Calculated properties

## CdGeAs2 (Aem2), +1.6% isotropic strain within the (100) plane
PET-MAD-S 1.6 (machine-learned potential) results
average volume per atom: 26.0 Å^3/atom

## Y4O3S3 (P2/m)
r2SCAN results
average volume per atom: 18.7 Å^3/atom

## Sn2PdAu (P-31m)
PBE results
average volume per atom: 22.3 Å^3/atom

## InAgSb2 (C2/m)
PBE results
average volume per atom: 25.7 Å^3/atom

## MoNa2O4 (Cmcm)
PBE results
average volume per atom: 15.7 Å^3/atom
expt.: MoNa2O4 (Fd-3m): volume = 13.50 Å³/atom (298 K, diffraction)

## NbRuO4 (Cmmm), +1% isotropic strain within the (001) plane
SevenNet-0 (machine-learned potential) results
average volume per atom: 11.7 Å^3/atom

## ordered InP0.5Sb0.5 (R3m), external pressure of 2 GPa
PBEsol results
average volume per atom: 28.6 Å^3/atom

## Pb2Y (Cmce)
SevenNet-0 (machine-learned potential) results
average volume per atom: 29.7 Å^3/atom
expt.: Pb2Y (Cmcm): volume = 27.77 Å³/atom (diffraction)

## rock-salt HfN (Fm-3m), at 10 GPa
MACE-MPA-0 (machine-learned potential) results
average volume per atom: 11.3 Å^3/atom
expt.: HfN (Fm-3m) at ambient pressure: volume = 11.53 Å³/atom (diffraction)

## wurtzite InAs (P63mc)
r2SCAN results
average volume per atom: 28.5 Å^3/atom
expt.: InAs (F-43m): volume = 27.79 Å³/atom (diffraction)

## GeBi4Te7 (P-3m1)
rev-vdW-DF2 results
average volume per atom: 33.3 Å^3/atom

## Fe4Ni (R-3m), at 4.5 GPa
SevenNet-0 (machine-learned potential) results
average volume per atom: 10.7 Å^3/atom